HSE (25% exact exchange in Si, 33% in Ge) defect energies with mass action gives silicon containing 10^19.4 gallium atoms per cm³ as grown in a 10^−3.5 bar hydrogen ambient at 1200 °C a log10 of the free hole concentration p in cm⁻³ of 19.40, a log10 of the solid solubility limit in atoms/cm³ of 20.06 and a supersaturation Δμ of -0.341 eV.
r²SCAN gives Mg2InNbO6 [R3] a density ρ of 5.22 g/cc, an energy relative to competing phases of 26 meV per atom and a crystal binding energy relative to isolated atoms of 5.62 eV atom⁻¹.
r²SCAN+U predicts that sodium manganese dioxide (NaMnO₂) [Pmmn] has a formation enthalpy of -2.05 eV atom⁻¹.
Our DFT code (PBEsol) predicts that Si: the Si(001) surface with 1 N, 3 P and 2 H added, and 3 Si removed, structure 191d8d has an energy difference ΔE with respect to the starting configuration of 0.62 eV.
r²SCAN predicts that Mg15Os6Sb2H36 [Imm2] has a formation enthalpy of -0.41 eV atom⁻¹.
r²SCAN+rVV10 gives Ba₃YTe₂Se₃ [P6₃/mcm] a density ρ of 5.66 g/cc, a crystal binding energy relative to isolated atoms of 4.79 eV atom⁻¹ and a DOS at the Fermi level of 0.057 per eV per atom.
VASP (PBEsol) gives GaAs, doped with 10^18.35 cm⁻³ Be, grown at 575 °C with anion share 0.5 and 10^−0.5 bar of hydrogen, annealed at 575 °C a log10 of the free hole concentration p in cm⁻³ of 18.35, an acceptor ionisation energy of 0.0202 eV, a log10 of the solid solubility limit in atoms/cm³ of 20.45 and a supersaturation Δμ of -0.740 eV.
r²SCAN predicts that the GeSi₁₀N₁₂ (110) surface [I4̄3m] (remark: may be polar) has a surface energy σ of 2.61 J/m².
r²SCAN gives Pr₂YPt₂ [C2/m] (remark: 4f moments left out) a maximum local magnetic moment of 0.08 μB, a saturation magnetic polarisation J_s of 0.04 T and a magnitude of the spin polarization at the Fermi level of 7 %.
PET-MAD (on structures that it relaxed, not DFT) predicts that the Er₂MgNi₂ (110) surface [P4/mbm] has an E_a(N₂(g) dissociative adsorption, MLIP//MLIP) of 0.00 eV and an activation energy for N₂* dissociation (ML potential energies and geometries) of 0.16 eV.
r²SCAN gives Pr₂FeAl₄Si₂ [I4/mmm] a density ρ of 4.74 g/cc, an energy relative to competing phases of 79 meV per atom and a DOS at the Fermi level of 0.42 per eV per atom.
r²SCAN gives Sr₃AlP₃ [Cmce] an atomic volume of 26.8 Å³/atom.
Experiment gives Re3B (Cmcm) a volume of 12.21 Å³/atom (diffraction). GGA-PBEsol predicts that Re3B [Cmcm] has an atomic volume of 12.2 Å³/atom.
Our DFT code (PBEsol) gives ZrO2: monoclinic ZrO2 with 2 C and 1 Y added, and 1 Zr removed, in charge state −1, structure 88120d an energy difference ΔE with respect to the starting configuration of 0.04 eV.
In experiments on NaAlSi (P4/nmm), the volume is 21.03 Å³/atom (diffraction). r²SCAN predicts that NaAlSi [P4/nmm] has an atomic volume of 20.6 Å³/atom.
r²SCAN predicts that Th2Zn4Sb3N2 [I4/mmm] has a net magnetization of 0.00 μB per atom.
r²SCAN+U gives Sr₂CoMnO₆ [P4/mmm] a density ρ of 5.71 g/cc, an energy relative to competing phases of 66 meV per atom and a DOS at the Fermi level of 0.30 per eV per atom.
GGA-PBE predicts that LaIr₃Zn₂ [P6/mmm] has a theoretical band gap of 0.00 eV.
vdW-DF3-opt2 gives NaAs₄O₆Cl [Cm] an atomic volume of 17.2 Å³/atom.
VASP (mBJ) predicts that 1e15 cm⁻³ doped InP of thickness 1 µm has a V_BD of 49.3 V, a log₁₀ J_tun at breakdown of -18.6 A/cm² and a field at which the hole ionization coefficient β equals 10⁴ cm⁻¹ of 0.437 MV/cm.
r²SCAN predicts that HfTiZnN [Cmcm] has a formation enthalpy of -1.18 eV atom⁻¹.
r²SCAN+rVV10 predicts that Ce₂Th₃N₆H₂ [R3̄m] has a net magnetization of 0.00 μB per atom.
GGA-PBEsol predicts that In₄P₃Sb under −1% strain has an energy relative to the constituent binaries of 41.3 meV per atom.
GGA-PBEsol gives La₃Rh₄Ge₄ [I4/mmm] a net magnetization of 0.00 μB per atom.